Compound, Space group, Case, Method, Remark, Result, measured
orthorhombic Ca3GeO, "Imma, No. 74", "(001)-plane biaxial strain: +2.25%, cell clamped out of plane", WC, doubtful: the gap is so narrow that the bands may be crossed or inverted, calculated lowest direct bandgap 0.101 eV, "unstrained Ca3GeO (Imma): band gap 0.8 eV (powder, diffuse reflectance)"
InAlTeS2, Cm, -, r²SCAN+rVV10, -, conduction-band effective mass 0.23 m_e, -
monoclinic GaAlIn2S4, "Cm, No. 8", -, r²SCAN, -, ρ_calc 3.930 g/cm^3; average nearest-neighbour interatomic distance 2.397 Å; unit-cell parameter a 10.99 Å; lattice parameter b 6.876 Å; lattice parameter c 6.108 Å; lattice parameter β (conventional cell) 123.6 deg, -
rhombohedral In3AlP3Bi, "R3m, No. 160", -, r²SCAN, without LO-TO splitting, ω_max(Γ) 368 cm-1, -
tetragonal LaNa2Ba, "P4/mmm, No. 123", -, LDA, doubtful, mean Fermi velocity ⟨vF⟩ 2.576 10⁵ m/s, -
B2 RuTi, "Pm-3m, No. 221", -, vdW-DF2, -, calculated E_gap 0.00 eV, "band gap 0 eV (B2, a metal, no gap)"
W3TaGeSi7, P4mm, -, GGA-PBEsol, -, ρ_calc 10.06 g/cm^3; average nearest-neighbour interatomic distance 2.611 Å; unit-cell parameter a 3.223 Å; lattice parameter c 15.91 Å; mean bond length between the Ta site and its 10 nearest neighbours 2.686 Å, -
In2SbAs, I-42d, -, r²SCAN, without LO-TO splitting, ω_max(Γ) 212 cm-1, -
cubic MoVNb2, "Fm-3m, No. 225", -, SevenNet-0 (machine-learned potential), -, bulk modulus 203 GPa, -
trigonal InSrNaF6, "P312, No. 149", at p = 10 GPa, r²SCAN, -, change in cell volume -13.96 %, -
tetragonal AlAuBa2O4, "P4/mmm, No. 123", -, r²SCAN, doubtful, conduction-band effective mass 1.00 m_e, -
cubic In4Cr, "Im-3m, No. 229", -, HISS, -, calculated E_gap 0.00 eV, -
trigonal NiPtSi, "P3m1, No. 156", "ε_[1-100] = +2.4%, uniaxial", GGA-PBEsol, -, density of states within about 0.2 eV of the Fermi energy 0.420 states/eV per atom; free-carrier plasma energy averaged over all directions 5.345 eV; ρ × λ (directional average) 10.81 10⁻¹⁶ Ω m²; strain energy 3.983 meV/atom; uniaxial stress (tension positive) 3.972 GPa, -
cubic HfK2TeO6, "Fm-3m, No. 225", -, r²SCAN+D3(BJ), -, enthalpy of formation -2.35 eV per atom, -
tetragonal Zn2CuRu, "P4/mmm, No. 123", -, GGA-PBEsol, -, atomic volume 12.7 Å³/atom, -
monoclinic NiCo2Si3P6, "C2, No. 5", -1.2% equibiaxial strain in (010), r²SCAN, without LO-TO splitting, ω_max(Γ) 528 cm-1, -